DFT results

With PBE+D3(BJ), we obtain for orthorhombic AlB5As6 (space group Amm2) an average volume per atom of 18.6 A^3/atom. When Al2Te3 (hexagonal, P63mc) is measured, the band gap is 2.3 eV. Calculations on monoclinic Al2Te3 (space group Cc) with GW (G₀W₀@PBE) yield a computed min. direct gap of 2.231 eV. Calculations on tetragonal Pr2CuS4 (space group I4/mmm) (under an applied pressure of 2 GPa) with DFT-PBEsol yield an average DOS within approximately ±0.2 eV of the Fermi level of 2.359 states/eV per atom, a spin polarization near the Fermi level of 95.49 % and a largest local magnetic moment (spin contribution) of 1.883 μB. With r²SCAN+D3(BJ), we obtain for trigonal ordered AlTe0.25Se0.5S0.25 (space group P3m1) (remark: doubtful: it includes the strain energy of another functional's geometry) an E_form of -0.73 eV per atom. With revPBE+D3, we obtain for a two-dimensional (2D) nanosheet of ordered In0.75Ga0.25Se (in-plane strain: +1%, biaxial) (remark: doubtful) an electron affinity χ of 3.92 eV. With DFT-PBE, we obtain for L12-ordered Fe3Pd (under a pressure of 3 GPa, starting symmetry P4/mmm) a net magnetic moment μ of 2.10 μB/atom. With DFT-PBEsol, we obtain for double perovskite Sr2CrWO6 (remark: doubtful) a largest local magnetic moment (spin contribution) of 2.136 μB. Calculations on hexagonal Li8GeO6 (space group P63cm) (+4.5% [1-100] uniaxial strain) with PET-OMAD-S (machine-learned potential) yield an E_strain of 6.611 meV/atom and a σ (uniaxial, tension positive) of 4.918 GPa. With DFT-PBE, we obtain for rhombohedral ordered CdSe0.75Te0.25 (space group R-3m) an average volume per atom of 25.2 A^3/atom. Measurements on ZrIr3 (Pm-3m) find a volume of 15.29 Å³/atom (diffraction). With revPBE, we obtain for L12 ZrIr3 (space group Pm-3m) an average volume per atom of 15.9 A^3/atom. Calculations on a two-dimensional (2D) nanosheet of Mo3Se5S (in-plane strain: +0.75%, biaxial) with r²SCAN+rVV10 yield a computed band gap of 1.51 eV. With DFT-PBEsol, we obtain for wurtzite Si0.5Ge0.5 a structural energy difference relative to the P3m1 form of 12.15 meV/atom.